VCoSi in F-43m by r2SCAN => volume per atom 13.0 Å³ per atom [experiment: VCoSi (Pnma): volume 12.23 Å³/atom (293 K, diffraction)]
AlZn2AuLa in #44 by r2SCAN => ρ_calc 8.088 g cm⁻³, average distance from each atom to its closest neighbor 2.712 Å, cell length a 4.301 Å, unit-cell edge length b 4.311 Å, c-axis length 10.93 Å, average nearest-neighbor distance at the 5-coordinate Au site 2.606 Å
AlIn2PTe3 in #8 by PET-OMat-S (machine-learned potential) => elastic-constant Debye temperature T_D 191.6 K
NbGaPb2O6 in #123 by HSE06 (remark: doubtful) => electron effective mass m* 0.43 m₀
Ag2Rb2SeTe in #187, using the K2Ag2SeTe cell parameters by r2SCAN => average distance from each atom to its closest neighbor 2.969 Å, average nearest-neighbor distance at the 12-coordinate Rb site 3.573 Å
Mg2Si in #189 by r2SCAN => cell length a 7.031 Å, c-axis length 4.069 Å, ρ_calc 2.193 g cm⁻³, average distance from each atom to its closest neighbor 2.729 Å [experiment: Mg2Si (Fm-3m): density 1.94 g/cm³ (300 K)]
BiYLi2Te4 in #10 by rMS-RPBEl => volume per atom 29.9 Å³ per atom
CrSbF6 in #148, using the MoSbF6 cell parameters by PBEsol0 (remark: doubtful: it relaxed to a cell whose proportions differ from the given one's by over 8%) => largest atomic spin magnetic moment 2.595 μB
Zn2IrGe in #194 by LDA+SOC => DOS within ~0.2 eV of E_F 0.215 states/eV per atom
BiRuLaO6 in #149 by r2SCAN => volume per atom 14.7 Å³ per atom
NiTiC in #189 by LDA+SOC => DOS within ~0.2 eV of E_F 0.402 states/eV per atom
LuCsSe2 in #164 by LDA => formation energy -1.69 eV per atom